According to r2SCAN, Li2EuGeS4 in I-42m, No. 121 has a formation energy per atom of -1.41 eV per atom.
According to PBE, BaNd2ZnO5 in I4/mcm, No. 140 has a formation energy per atom of -2.73 eV per atom.
At the revPBE+D3 level, AlB2-type MgB2 in P6/mmm shows a formation energy per atom of -0.23 eV per atom. Measurements on it find a formation enthalpy of -55.66 kJ/mol (calorimetry).
According to r2SCAN-L, Heusler Ni2NbAl has a formation energy per atom of -0.43 eV per atom.
According to PBE, Na2B8O13 in P21/c has a formation energy per atom of -2.40 eV per atom. When it is measured, the formation enthalpy is -5902.8 kJ/mol (298 K).
According to BEEF-vdW, with its ensemble's spread, NbCo3 in P63mc, No. 186 has a formation energy per atom of -0.07 eV per atom. Experimentally, NbCo3 (phase not stated) has a formation enthalpy of -14.1 kcal/mol (298 K).
According to vdW-DF2, Tl2Hg3Se4 in C2/c, No. 15 has a formation energy per atom of -0.19 eV per atom.
At the optB88-vdW level, Heusler Ni2HfGa shows a formation energy per atom of -0.55 eV per atom.